We ran PBE+D3(BJ) on Ge3S4Se2 (P-3m1, #164) and found that its volume is 20.3 Å³/atom.

We ran PET-OMAD-S (machine-learned potential) on Hf2MoN3 (P-3m1, #164) and found that its volume is 10.9 Å³/atom.

We ran rev-vdW-DF2 on GaN5O14 (I-4) (at 1.5 GPa) and found that its volume is 11.5 Å³/atom. Experimentally, GaN5O14 (C2) at ambient pressure has a volume of 12.78 Å³/atom (173 K, diffraction).

When CsNbF6 (R-3, #148) is calculated with optB88-vdW, the volume is 17.6 Å³/atom. Measurements on it find a volume of 18.22 Å³/atom (diffraction).

We ran PBE on Ta5As4 (I4/m, #87) and found that its volume is 18.7 Å³/atom. As measured, it has a volume of 18.29 Å³/atom (diffraction).

We ran PET-OMAD-S (machine-learned potential) on InAlAsN (Pmm2, #25) (remark: doubtful: it relaxed to a cell whose proportions differ from the given one's by over 8%) and found that its volume is 18.2 Å³/atom.

When GaAlO3 (R-3c, #167) is calculated with PET-MAD-S 1.6 (machine-learned potential), the volume is 9.2 Å³/atom.

When NiSi (Pmmn, #59) is calculated with PBEsol, the volume is 11.3 Å³/atom. Measurements on NiSi (Pnma) find a volume of 12.15 Å³/atom (diffraction).

When Ni4GeSi (Pmn21, #31) (-1% uniaxial strain parallel to [010]) is calculated with PET-MAD-S 1.6 (machine-learned potential), the volume is 11.0 Å³/atom.

We ran MACE-MPA-0 (machine-learned potential) on rutile VO2 (remark: doubtful: it relaxed to a cell whose proportions differ from the given one's by over 8%) and found that its volume is 10.3 Å³/atom. Experimentally, it has a volume of 9.77 Å³/atom (diffraction).

When HfSi2O6 (C222, #21) (pressure: 12 GPa) is calculated with PBE (remark: doubtful), the volume is 14.3 Å³/atom.

When RbGaO2 (Fd-3m, #227) (under biaxial strain of -2% in the (001) plane) is calculated with PBEsol, the volume is 18.1 Å³/atom.